Calculated properties

When Cd₆Se₅Te (R3) is calculated with PBE0@PBE, the computed min. direct gap is 2.203 eV.
When Ga₃As₂Sb (I4̄m2) (cell parameters taken from Al₃As₂Sb) is calculated with r²SCAN, the computed min. direct gap is 0.366 eV.
We ran B3LYP on MoSSe (P6̄m2) (+0.75% (0001) biaxial strain) and found that its computed min. direct gap is 1.632 eV.
We ran HSE on phoenicochroite (Pb₂CrO₅) ([100] axis strained uniaxially by +1.6%) and found that its computed min. direct gap is 3.036 eV.
We ran GW (G0W0 from PBE) on InAl2P2As (P3m1) and found that its computed min. direct gap is 1.401 eV.
When NaAgHI (P4mm) (cell parameters taken from KNaHI) is calculated with HSE06@PBE, the computed min. direct gap is 2.682 eV.
When ordered Ga₀.₇₅Al₀.₂₅P₀.₇₅Sb₀.₂₅ (Pmm2) (cell parameters taken from Ga₃AlAs₃Sb) is calculated with WC, the computed min. direct gap is 0.532 eV.
We ran GW (G0W0 from PBEsol) on half-Heusler TiNiGe (F-43m) and found that its computed min. direct gap is 2.004 eV.
We ran GGA-PBE on Ge₁₁Si (Cm) (remark: doubtful: the gap is so narrow that the bands may be crossed or inverted) and found that its computed min. direct gap is 0.120 eV.
When Ti₃SrBa₂O₉ (Pm) (+1.2% (001) biaxial strain) is calculated with GGA-PBEsol, the computed min. direct gap is 2.229 eV.
We ran HSE06@PBE on baddeleyite-type NbNO (P2₁/c) and found that its computed min. direct gap is 3.158 eV. Experimentally, NbNO (P21/c) has a band gap of 2.1 eV (film).
When Ga2AlSb3 (Imm2) is calculated with GW (G0W0 from PBEsol), the computed min. direct gap is 0.780 eV.
When SiBr4 (P21/c) (+1.5% biaxial strain in the (100) plane, other dimensions held) is calculated with r2SCAN+D3(BJ), the computed min. direct gap is 4.743 eV.
We ran GGA-PBEsol on MgZnSe2 (R3m) (-0.75% biaxial strain in the (0001) plane) and found that its computed min. direct gap is 1.697 eV.
We ran HSE on BP (P6₃/mmc) and found that its computed min. direct gap is 0.526 eV. In experiments on BP (F-43m), the smallest direct gap is 4.25 eV (film, photo- and electroreflectance).
When a 2D slab of Sn₅ZnO₆ is calculated with PBE+D3(BJ)+U, the computed min. direct gap is 2.612 eV.
We ran HSEsol on ordered W₀.₅Mo₀.₅O₃ (P4mm) ([100] axis strained uniaxially by +0.8%) and found that its computed min. direct gap is 1.131 eV.
When alpha-GeSe (Pnma) is calculated with GW (G0W0 from PBEsol), the computed min. direct gap is 1.237 eV. In experiments on GeSe (Pnma), the smallest direct gap is 1.15 eV (single crystal, room-temperature absorption).
When ordered Mg₀.₁Cd₀.₁Zn₀.₈Se (P3m1) is calculated with r²SCAN, the computed min. direct gap is 1.538 eV.
We ran GGA-PBEsol on Sc₂Cd₃O₆ (R3m) and found that its computed min. direct gap is 0.920 eV.
We ran HSE06@PBE on ordered Si₂.₅Ge₀.₅N₄ (Pm) (+0.75% (001) biaxial strain) and found that its computed min. direct gap is 5.549 eV.
We ran GW (G0W0 from PBE) on monoclinic NaN₃ (1.5 GPa) and found that its computed min. direct gap is 8.189 eV.
When GeSi₂ (Cm) ([001] axis strained uniaxially by +0.75%) is calculated with GFN1-xTB (tight binding), the computed min. direct gap is 0.470 eV.
We ran HSE06@PBE on GaInO₃ (Cm) ([010] axis strained uniaxially by +3%) and found that its computed min. direct gap is 2.837 eV. In the lab, unstrained GaInO3 (β-Ga2O3 type, C2/m) shows a band gap of 3.3 eV (approximate).